DFT results

Crystal & Symmetry & Method & Atomic volume [Å³ per atom] & experimental value \\
\hline
Al$_{2}$Ba$_{3}$Ge$_{3}$ & Fdd2, no. 43 & r²SCAN & 32.2 & - \\
NaV4O8 & P21/c & r2SCAN+U & 10.6 & - \\
RaRu2O6 & P-31m & r²SCAN & 15.6 & - \\
ZnPtPa & P6$_{3}$/mmc, no. 194 & r²SCAN & 19.0 & - \\
Tc$_{3}$Np$_{2}$Si$_{4}$ & P2$_{1}$/c, no. 14 & r²SCAN & 16.8 & - \\
HgCuRb$_{2}$Br$_{6}$ & P$\bar{1}$, no. 2 & r2SCAN+rVV10 & 30.4 & - \\
CuAg$_{2}$F$_{4}$ & P2$_{1}$/c, no. 14 & GGA-PBE & 14.8 & - \\
Bi$_{6}$La$_{4}$Ba$_{3}$ & R3, no. 146 & GGA-PBE & 40.5 & - \\
Al$_{3}$CuCo$_{2}$ & P$\bar{3}$m1, no. 164 & r²SCAN & 12.0 & - \\
MnCoS$_{2}$ & Pmn2$_{1}$, no. 31 & r²SCAN & 19.5 & - \\
AcTlSe$_{2}$ & Amm2, no. 38 & HSEsol & 28.1 & - \\
Ge2TeI2 & R-3m & r2SCAN+rVV10 & 31.7 & - \\
ZrSrBaO$_{4}$ & I4mm, no. 107 & r²SCAN & 16.2 & - \\
BeCaF$_{4}$ & P6$_{4}$22, no. 181 & GGA-PBE & 14.8 & - \\
cubic perovskite FeSrO$_{3}$ & Pm$\bar{3}$m, no. 221 & r2SCAN+U & 11.4 & - \\
Ru$_{2}$SnTeS$_{2}$ & P2$_{1}$, no. 4 & GGA-PBE & 19.0 & - \\
Na$_{3}$CoB$_{2}$O$_{6}$ & P$\bar{1}$, no. 2 & GGA-PBEsol & 9.9 & - \\
GaCa & Cmcm, no. 63 & r²SCAN & 25.7 & - \\
LaCuAu2Si & I4mm & r²SCAN & 19.6 & - \\
KCs$_{4}$Br$_{5}$ & P4/mmm, no. 123 & r2SCAN+rVV10 & 37.1 & - \\
BaAlBO4 & P3c1 & r²SCAN & 12.7 & - \\
YN & P63/mmc & GGA-PBE & 17.3 & YN (Fm-3m): volume = 14.65 Å³/atom (diffraction) \\
PtCoFeMn & F$\bar{4}$3m, no. 216 & r²SCAN & 13.4 & - \\
HgTiO3 & R-3c & HSE & 11.3 & - \\